* tetragonal Fe3CoAl4 (space group P4/mmm): r²SCAN mean formation energy of a set of vacancies 1.79 eV
* monoclinic Sr2Si5N8 (space group Cc): r²SCAN+U ΔSCF, scaled to measurement estimated position of the lowest-energy 4f–5d absorption of trivalent cerium 2.98 eV
* rhombohedral Zr3WRe5 (space group R-3m): r²SCAN calculated density 14.58 g/cm^3, E_compound − E_competing phases 12 meV atom⁻¹, cohesive energy (E_coh) 7.33 eV per atom, N(EF) 0.98 per eV per atom
* (001) orthorhombic K3Mn2H2F5 surface (space group Immm), against: CdTe: band alignment (HSE06, as a correction to r²SCAN+rVV10) ΔEc relative to CdTe (HSE06, most stable surface) 5.09 eV, hybrid-functional (HSE06) hole barrier ΔEv from CdTe for the most stable surface -2.00 eV, HSE06 limiting barrier height for carriers from CdTe -2.00 eV
* orthorhombic HgGa2S3Br2 (space group Amm2): r²SCAN+rVV10 magnetization M 0.00 μB per atom
* tetragonal LiIn4Al3As6Te2 (space group P-4): r²SCAN+rVV10 B0 53 GPa
* triclinic CuReO4 (space group P-1): r²SCAN+U+rVV10 G-modulus 15 GPa, Young's modulus (Y) 42 GPa
* cubic Ba2GaTaO6 (space group Fm-3m): HSE theoretical energy band gap 5.53 eV
* NbMn2Co4Sb4 (space group P4/mmm): r²SCAN calculated density 7.24 g/cm^3, E_compound − E_competing phases 215 meV atom⁻¹, cohesive energy (E_coh) 3.84 eV per atom, N(EF) 0.24 per eV per atom
* orthorhombic Ca2SnS4 (space group Cmmm): HSE theoretical direct band gap 2.06 eV
* cubic AlP (space group Pm-3n): HSE theoretical energy band gap 2.20 eV [measured: AlP (F-43m): band gap 2.5 eV]
* trigonal Hf3InGaB3 (space group P321): r²SCAN G-modulus 82 GPa, Young's modulus (Y) 209 GPa
* rhombohedral Ba3Bi2Al2O3 (space group R32): HSE theoretical direct band gap 2.10 eV, theoretical band gap with SOC 1.50 eV
* rhombohedral Ca4PoSe3 (space group R-3m): r²SCAN calculated density 4.47 g/cm^3, E_compound − E_competing phases 27 meV atom⁻¹, cohesive energy (E_coh) 4.39 eV per atom
* triclinic Mg22SnTe24 (space group P1): HSE theoretical energy band gap 1.01 eV
* orthorhombic BaGeC (space group Cmcm), dilute limit of O doping: r²SCAN ΔH_sol(O on C site) 2.39 eV, E_sol(O_C) at the solubility limit 6.87 eV, ΔV per O-for-C substitution 0.5 Å^3
* PbFe7Sc15InS32 (space group Cm): r²SCAN calculated density 3.38 g/cm^3, E_compound − E_competing phases 40 meV atom⁻¹, cohesive energy (E_coh) 5.07 eV per atom
* (101) tetragonal TiAs2 surface (space group I4/mcm), slab: large: r²SCAN r2SCAN-calculated adsorption energy E_ads for COOH -0.90 eV, r2SCAN-calculated adsorption energy E_ads for HCOO -1.39 eV, r²SCAN relative adsorption energy ΔΔE_ads(COOH − HCOO) 0.49 eV
* cubic Ru2MnIn (space group Fm-3m): r²SCAN calculated density 10.36 g/cm^3, E_compound − E_competing phases 106 meV atom⁻¹, cohesive energy (E_coh) 4.59 eV per atom, N(EF) 0.66 per eV per atom
* CaIn2O4 (space group Fd-3m): r²SCAN G-modulus 41 GPa, Young's modulus (Y) 112 GPa
* tetragonal Ba3SrAg8Si4S16 (space group P-42m): r²SCAN+rVV10 mean atomic volume 22.4 Å³/atom
* monoclinic Rh2SnTe (space group P21): r²SCAN+rVV10 mean atomic volume 18.3 Å³/atom
* trigonal LuCuSeS (space group P3m1): GGA-PBEsol calculated density 7.15 g/cm^3, E_compound − E_competing phases 10 meV atom⁻¹
* orthorhombic MnIrSi (space group Pnma): r²SCAN calculated density 10.71 g/cm^3, E_compound − E_competing phases -122 meV atom⁻¹, cohesive energy (E_coh) 5.72 eV per atom, N(EF) 0.05 per eV per atom